Calculated properties

At the r²SCAN level, the (11-20) facet of hexagonal intermetallic Sr2PdGa3 in P-6m2, hexagonal (6.5 Å film) shows a work function of 3.4 eV.
At the r²SCAN level, the (11-20) facet of rhombohedral intermetallic Y3Sc2 in R-3m, rhombohedral (6.8 Å film) shows a mean nearest-neighbor separation of 3.272 angstrom, an extent of the slab's atomic coordinates along the surface normal of 5.320 angstrom and a minimum atomic pair distance r_min of 3.145 angstrom.
According to HSEsol, a substitutional Rh impurity at the Sr site in cubic perovskite FeO3Sr in Pm-3m, cubic (1 in 7) has a M_tot per cell of 29 μ_B and a maximum site-projected spin moment of 3.734 μ_B.
At the r²SCAN level, the (11-20) facet of LiNbO3-type LiO3Re (7.6 Å film) shows a surface energy of 1.3 J/m².
According to rVV10, a neutral Te-on-Sn antisite (next to 6 Te) in HfSnS2Te2 in P3m1 (36-atom cell) has a density of states within about 0.4 eV of the Fermi energy of 0.319 states/eV per atom.
At the PET-OMAD-S (machine-learned potential) level, a substitutional Sn impurity at the Ga site (site 1 of 3) in orthorhombic intermetallic La2Pt3InGa4 in C222, orthorhombic (1 in 12) shows an energy of substitution of 0.2 eV.
According to BEEF-vdW, the (1 1 0) facet of monoclinic intermetallic Rh3Cu7 in C2/m, monoclinic (7.0 Å film) has a density of states within about 0.2 eV of the Fermi energy of 1.041 states/eV per atom.
At the GGA-PBEsol level, a neutral Si monovacancy in orthorhombic Cu2HgSe2SiTe2 in Fmm2, orthorhombic (32-atom cell, from the pure elements) shows an E_f of 1.7 eV.
According to PET-OMAD-S (machine-learned potential), orthorhombic Pt2SeTe3 in Pmc2_1, orthorhombic has an excess enthalpy over a mechanical mixture of Pnma PtTe2 and Pnma PtSe2 of 2.723 meV/atom.
According to r2SCAN+D3(BJ), neutral H at an interstitial site in trigonal intermetallic Sr2Ag3In6 in P31m, trigonal (33-atom cell, from the pure elements) (remark: doubtful: it includes the strain energy of another functional's geometry) has an E_f of 0.3 eV.
At the GGA-PBEsol level, a substitutional Ag impurity at the Au site (5-fold site) in orthorhombic barium gold copper arsenide (Ba2Au3CuAs4) in C222, orthorhombic (1 in 9) shows a density of states within about 0.4 eV of the Fermi energy of 0.357 states/eV per atom.
At the r²SCAN level, a substitutional Cd impurity at the Al site (7-fold site) in hexagonal lanthanum aluminum germanide (LaAl3Ge2) in P6_3/mmc, hexagonal (1 in 18) shows a unit-cell parameter a of 4.570 angstrom, a c-axis length of 13.43 angstrom, a mean distance between the dopant and its 7 nearest neighbours of 2.863 angstrom and a ΔV_atom/V_atom of 0.826 %.
According to GW (G0W0 from r2SCAN), a sheet of orthorhombic NaCN4H3O in Pmma, orthorhombic (1 layer) (remark: doubtful) has a computed min. direct gap of 8.557 eV.
At the r2SCAN+SOC level, neutral Si on the Ir site in tetragonal thorium iridium silicide (ThIrSi3) in I4mm, tetragonal (25-atom cell, from the pure elements) shows an E_f of 4.4 eV.
At the HSE level, the (10-11) facet of trigonal tantalum carbide (Ta2C) in P-31m, trigonal (10.1 Å film) shows a computed band gap of 0.0 eV. When bulk Ta2C (hexagonal) is measured, the band gap is 0 eV (metallic, no gap).
At the GGA-PBEsol level, a substitutional Sb impurity at the Te site in orthorhombic Se3TeZn4 in Amm2, orthorhombic (1 in 4) (remark: doubtful) shows an energy of substitution of 1.5 eV.
According to GGA-PBEsol, a substitutional O impurity at the N site (next to 3 Hf and 3 V) in trigonal hafnium vanadium gallium nitride (HfV3Ga2N2) in P3m1, trigonal (1 in 8) has a density of states within about 0.4 eV of the Fermi energy of 0.693 states/eV per atom.
According to GGA-PBEsol, neutral S on the Sn site in trigonal Cd2S2SeSn in P3m1, trigonal (24-atom cell, from the pure elements) has an E_f of 1.8 eV.
At the DFT-LDA level, the (0 1 0) facet of monoclinic gallium aluminum arsenide (Ga2AlAs3) in Cc, monoclinic (6.9 Å film) (remark: doubtful: it includes the strain energy of another functional's geometry) shows a surface energy of 0.7 J/m².
At the PET-OMat-S (machine-learned potential) level, orthorhombic strontium palladium phosphide (Sr2Pd3P3) in Immm, orthorhombic shows a bulk modulus B0 of 90 GPa.
At the PET-OMAD-S+D3(BJ) (machine-learned potential) level, orthorhombic InLaOSe2 in Aem2, orthorhombic shows a cell volume per atom of 22 Å^3/atom.
At the mBEEF level, neutral Ru on the Si site (site 1 of 2) in tetragonal ruthenium cobalt nickel silicide (RuCoNi2Si8) in I4/mmm, tetragonal (24-atom cell) shows a density of states within about 0.4 eV of the Fermi energy of 0.289 states/eV per atom.
According to r²SCAN, a substitutional S impurity at the O site (next to 4 V) in cubic O7Si2V2 in Fd-3m, cubic (1 in 28) (remark: doubtful) has an energy of substitution of 5.6 eV.
According to r²SCAN, neutral interstitial O in trigonal barium platinum bismuth oxide (BaPtBiO6) in P312, trigonal (27-atom cell) has a density of states within about 0.4 eV of the Fermi energy of 0.574 states/eV per atom.
At the GGA-PBEsol level, tetragonal intermetallic Nb6MoCr in I4/mmm, tetragonal shows a wavenumber of the lowest-lying optical phonon at the Brillouin zone centre (negative if imaginary) of 122.7 cm^-1.
According to GGA-PBEsol, the (1 1 0) facet of tetragonal intermetallic AuAgIn in I4mm, tetragonal (12.6 Å film) has a surface energy of 0.6 J/m².
At the OFR2 level, a substitutional As impurity at the Se site (site 1 of 3) in orthorhombic silver bismuth selenide (Ag3BiSe4) in Pmn2_1, orthorhombic (1 in 16) shows a density of states within about 0.4 eV of the Fermi energy of 0.600 states/eV per atom.
According to SevenNet-0 (machine-learned potential), the (1 1 0) facet of cubic intermetallic ScNbRuRh in F-43m, cubic (13.4 Å film) has a surface energy of 1.3 J/m².
According to PBEsol+U, the (1 1 0) facet of tetragonal potassium nickel oxide (K2NiO2) in I4/mmm, tetragonal (11.1 Å film) (remark: doubtful: it includes the strain energy of another functional's geometry) has a surface energy of 0.2 J/m².
At the HSE level, a (001) film of Ta10Nb (about 7 Å thick ({510} on the underlying cubic axes), with Ti for the outermost Ta) shows a work function of 3.5 eV.
At the HSE level, a substitutional In impurity at the Ge site in chalcopyrite As2GeZn (1 in 10) (remark: doubtful: it includes the strain energy of another functional's geometry) shows an energy of substitution of 0.5 eV.
At the r²SCAN level, a neutral O monovacancy (2-fold site) in orthorhombic lead hafnium oxide (PbHfO3) in Ima2, orthorhombic (30-atom cell) shows a computed widest gap in the density of states around EF of 2.177 eV and a computed highest occupied to lowest unoccupied eigenvalue gap of 0.000 eV. As measured, undoped PbHfO3 (perovskite, Pbam) has a band gap of 3.4 eV (optical measurement).